Computed values

| crystal | symmetry | system | method | remark | V/N [Å3/atom] | experiment |
|---|---|---|---|---|---|---|
| GeHf₅N₈ | F4̄3m, No. 216 | - | PET-OMAD-S (machine-learned potential) | - | 12.5 | - |
| MnFe₂Pt₂Ni | P4/mmm, No. 123 | - | AM05 | not the ground state | 12.8 | - |
| MoWIr₄Si₂ | P4/mmm, No. 123 | - | PET-OMat-S (machine-learned potential) | - | 14.1 | - |
| Y₃Ga₂SiGe | Cm, No. 8 | - | HSE06 hybrid DFT | - | 21.9 | - |
| Zr2CoSi2 | C2/m | - | SevenNet-0 (machine-learned potential) | - | 16.1 | - |
| CdBeSeTe | R3m, No. 160 | - | r2SCAN+rVV10 | - | 25.3 | - |
| V₃Te₂Se₂ | C2/m, No. 12 | non-spin-polarized | TM | - | 19.0 | - |
| Fe₂Pt₃Ni₇ | C2/m, No. 12 | - | EAM (force field) | - | 11.5 | - |
| plattnerite (PbO₂) | - | +1% biaxial strain parallel to (110) | MACE-MPA-0 (machine-learned potential) | - | 15.1 | unstrained PbO2 (P42/mnm): volume 13.88 Å³/atom (diffraction) |
| ZrWSe₄ | P2/m, No. 10 | - | r2SCAN+rVV10 | - | 22.6 | - |
| CaIn₂Se₄ | P4̄2m, No. 111 | - | HSE06 hybrid DFT | - | 32.7 | - |
| CsRuO₃ | P2₁/c, No. 14 | - | GGA-PBEsol | not the ground state | 20.3 | - |
| NiCu4Al5 | P3m1 | - | PET-OMat-S (machine-learned potential) | - | 13.5 | - |
| ScPtPd2 | P4/mmm | - | r2SCAN-L | - | 16.0 | - |
| BaGa₂PbO₆ | R3̄, No. 148 | - | r2SCAN meta-GGA | - | 15.7 | - |
| ScAuAg | P4/mmm, No. 123 | - | GGA-PBEsol | - | 17.9 | - |